Calculated properties

formula & space group & case & theory & theoretical band-gap energy [eV] & experiment \\
\hline
ZnMnSrP & P4/nmm & - & DFT-HSE06 & 0.0 & - \\
Hf$_{2}$Cu$_{4}$Se$_{5}$S & Pm & - & DFT-HSE06 & 1.1 & - \\
Tl$_{2}$O & R$\bar{3}$m & uniaxial [11$\bar{2}$0] strain of +1.5% & HSE06+D3(BJ) & 1.0 & - \\
ZnS & P3m1 & under an applied pressure of 6 GPa & r2SCAN0 & 4.6 & ZnS (phase not stated) at ambient pressure: band gap = 3.6 eV (bulk) \\
Ti2SnS3Se3 & P3m1 & on the lattice of Hf2SnS3Se3 & r2SCAN+rVV10 & 0.2 & - \\
C$_{4}$HN$_{5}$ & P2$_{1}$/c & - & vdW-DF-cx & 4.0 & - \\
VLi$_{3}$O$_{4}$ & I$\bar{4}$3m & - & DFT-HSE06 & 4.2 & VLi3O4 (Pmn21): optical gap = 3.87 eV (single crystal, UV-visible transmission edge) \\
monoclinic benzene (C$_{6}$H$_{6}$) & - & (001) in-plane biaxial strain of -1.5% & DD-PBE0 & 7.0 & - \\
CuSrSe$_{2}$ & P4/mmm & - & N12-SX & 0.0 & - \\
C6H4FNO & P21 & - & DD-PBE0 & 3.0 & - \\
Zn$_{2}$Pt$_{2}$La & P4/mmm & - & PBEsol+SOC & 0.0 & - \\
cubic Hf$_{3}$N$_{4}$ & - & (110) in-plane biaxial strain of +3% & DFT-HSE06 & 1.9 & unstrained Hf3N4 (I-43d): band gap = 2.05 eV (soft X-ray absorption and emission spectroscopy) \\
Ti$_{6}$Si$_{2}$BC & C2/m & - & r2SCAN+rVV10 & 0.0 & - \\
GaS & R$\bar{3}$m & (10$\bar{1}$0) in-plane biaxial strain of +1% & vdW-DF & 1.8 & GaS (3-layer polytype, R-3m): band gap = 2.55 eV (film, room-temperature photoluminescence) \\
V$_{4}$Ag$_{3}$CuO$_{12}$ & Immm & (001) in-plane biaxial strain of -1.5% & DFT-r2SCAN & 0.0 & - \\
CS2 & P42/mnm & - & r2SCAN+D3(BJ) & 3.2 & - \\